Crystal	Space group	System	Functional	Remark	Result	lab value
TaWN2	Pmm2	-	DFT (r2SCAN)	-	lattice constant a 2.882 Å; lattice constant b 2.909 Å; lattice constant c 5.021 Å	-
indium(II) sulfide (InS)	P6_3/mmc	ultrathin sheet, 1 monolayer	HSEsol	-	calculated band gap 2.76 eV	bulk InS (orthorhombic, Pnnm): band gap 2.11 eV (single crystal, 10 K, optical absorption)
YScAl2O6	R32	-	hybrid DFT (HSE06)	doubtful: it includes the strain energy of another functional's geometry	energy of mixing from YAlO3 and ScAlO3 in the R-3c structure 13.56 meV/atom	-
(110) GdLi surface	Pm-3m	5.2 Å thick layer	DFT (PBEsol)	-	surface energy 0.71 J/m²	-
ScPb2TaO6	Pmm2	point defect Sn_Pb, on 1 of 8 sublattice sites	DFT (PBEsol)	-	lattice constant a 4.011 Å; lattice constant b 8.108 Å; lattice constant c 4.165 Å; mean distance from the doped site to its 6 nearest neighbours 2.550 Å; change in volume per atom 0.015 %	-
TaWMoP3	Amm2	neutral point defect W_Ta, 30-atom supercell, elemental reference states	PET-OMat-S (machine-learned potential)	-	formation energy 1.01 eV	-
PdNiSi2	Pmc2_1	-	DFT (PBE)	-	formation energy -0.50 eV per atom	-
Ag10SbPS8	Cm	neutral Cu interstitial, 40-atom cell	r2SCAN+D3(BJ)-ATM	-	net spin moment of the cell 1 μB; largest spin moment on one atom 0.127 μB	-
Na14Mn2O9	P-3	-	hybrid DFT (HSE06)	-	calculated widest gap near the Fermi level 1.992 eV; calculated gap between filled and empty levels 1.992 eV; largest spin moment on one atom 4.429 μB	-
enargite-type copper selenophosphate	-	neutral point defect v_P, 32-atom host supercell	DFT (r2SCAN)	-	mean outward shift of the defect site's first shell of neighbours -0.077 Å; largest shift of a host atom 0.183 Å	-
CaHBr	P4/nmm	sheet, 1 layer	HSE06@PBE	-	calculated smallest direct gap 5.569 eV	-
tetragonal barium tin tetrafluoride	-	ultrathin sheet, 1 monolayer	PET-MAD-S 1.6+D3(BJ) (machine-learned potential)	-	cleavage energy 0.31 J/m²	-